Calculated properties

Crystal, Symmetry, System, Functional, Remark, Result, measured
BaSi, Cmcm, -, PBE, -, calculated band gap 0.00 eV, -
BaCa3Hf2O7(O2), "Pmc2_1, No. 26", -, r2SCAN, -, calculated least direct gap 3.77 eV, -
LaIr3Ga2, "P6/mmm, No. 191", (10-11)-oriented surface, r2SCAN, -, surface energy 1.76 J/m2, -
chalcopyrite LiAlTe2, -, Sb_Te, "the study of a defect (r2SCAN+rVV10, against HSE06's band edges)", -, "defect's formation energy in mid-gap, under the growth that favours it 1.00 eV", -
RaBeSe2, "C2/m, No. 12", -, HSE06, -, calculated band gap 3.08 eV, -
"GaAs doped to 10^17.2 cm⁻³ with beryllium, grown at 575 °C in 10^−1 bar of hydrogen with the anion chemical potential a fraction 0.5 of the way from the anion-poor to the anion-rich limit, and subsequently annealed at 450 °C", -, -, HSE (33% exact exchange) defect energies in mass action, an upper limit, log10 of the compensating charge per cm³ 12, -
CeNiSi2, "Cmcm, No. 63", -, r2SCAN, -, volume 16.9 Å³/atom, -
Hf2SiAs3, "P-4m2, No. 115", -, PBEsol, -, volume 17.6 Å³/atom, -
Tl3SbS4, "I-43m, No. 217", -, r2SCAN+rVV10, -, net magnetic moment 0.00 μB/atom, -
WSe2 doped to 10^19 cm⁻³ with niobium and grown at 1000 °C with the anion chemical potential a fraction 0.7 of the way from the anion-poor to the anion-rich limit, -, -, HSE06 defect energies with mass action, -, log10 of the holes per cm³ 18.17; log10 of the solubility per cm³ 20.96; supersaturation -1.10 eV, -
"Si: silicon with 1 C and 2 Si added, structure dfbdc1", -, -, our DFT code (PBEsol), -, energy from the start -3.11 eV, -
La3Ge, "Pm-3m, No. 221", (100)-oriented surface, PBE, perhaps lowered by a distortion, surface energy 0.66 J/m2, -
CuTi2TaS6, "R-3, No. 148", -, r2SCAN+rVV10, -, density 5.06 g/cm³; cohesive energy 5.36 eV/atom; states at Fermi level 0.469 per eV per atom, -
KYTiO4, "P-42_1m, No. 113", -, HSE06, -, calculated band gap 4.10 eV, -
PtIn3, Cmce, -, PBE, -, formation energy -0.29 eV/atom, -
surface of HO–Si–NH–Si(CH2)(O)–CH3 dimers subjected to a strain of +0.5%, -, -, "VASP (PBE, half hole)", -, Si 2p shift of the left atom 1.54 eV; Si 2p shift of the right atom 2.16 eV, -
Ni4OsIr3, P-4m2, -, r2SCAN, -, density 16.86 g/cm³; energy above competing phases 16 meV/atom; cohesive energy 6.01 eV/atom; states at Fermi level 0.88 per eV per atom, -
CsPt2AuS4, Cmmm, -, r2SCAN+rVV10, -, formation energy -0.52 eV/atom, -
Ru2Si, "Pnma, No. 62", (012)-oriented surface, r2SCAN, -, work function 4.78 eV, -
ZnGaAlSe4, I-4, -, HSE06, -, calculated band gap 2.80 eV, -
"Cu: the Cu(111) surface with 2 C and 2 O added, and 1 Cu removed, structure 802879", -, -, our DFT code (PBEsol), -, energy from the start -2.22 eV, -
GeO2, "I4_1/amd, No. 141", -, r2SCAN+rVV10, -, density 5.64 g/cm³; cohesive energy 5.06 eV/atom, "GeO2 (phase not stated): density 4.228 g/cm³ (given as specific gravity); GeO2 (tetragonal, P42/mnm): cohesive energy 4.9919 eV per atom (0 K)"
Ca2Pt, Pnnm, (101) surface, PBE, -, surface energy 0.66 J/m2, -
AlSb doped to 10^19.9 cm⁻³ with beryllium and grown at 900 °C with the anion chemical potential a fraction 0.7 of the way from the anion-poor to the anion-rich limit, -, -, HSE (33% exact exchange) defect energies in mass action, -, log10 of the holes per cm³ 19.90; supersaturation 0.145 eV, -
Pb2Al2O5, "C2, No. 5", -, HSE06, -, calculated band gap 3.31 eV, -
KPd2AlBi, "I4/mmm, No. 139", (001)-oriented surface, r2SCAN+rVV10, -, work function 1.89 eV, -
"MoS2, doped with 10^20.7 cm⁻³ Nb, grown at 1100 °C with anion share 0.7", -, -, VASP (PBEsol), -, log10 of the holes per cm³ 20.70; log10 of the solubility per cm³ 20.90; supersaturation -0.155 eV, -
KLa5H5S4, R3m, -, r2SCAN, -, density 4.60 g/cm³; cohesive energy 4.48 eV/atom; states at Fermi level 0.145 per eV per atom, -
Zn3As2O6, "Pbam, No. 55", -, r2SCAN+rVV10, -, net magnetic moment 0.00 μB/atom, -
PdF4, "I4_1md, No. 109", -, r2SCAN, -, volume 12.6 Å³/atom, PdF4 (Fdd2): volume 12.57 Å³/atom (diffraction)
CsLiWO4, "I-4, No. 82", -, r2SCAN, -, electron self-trapping energy 1.05 eV; depth of the self-trapped electron's level 2.76 eV; depth of the level of an electron self-trapped on W 2.76 eV, -
SrNi2Ge2, "I4/mmm, No. 139", -, r2SCAN, -, density 6.52 g/cm³; energy above competing phases -22 meV/atom; cohesive energy 4.29 eV/atom; states at Fermi level 0.59 per eV per atom, -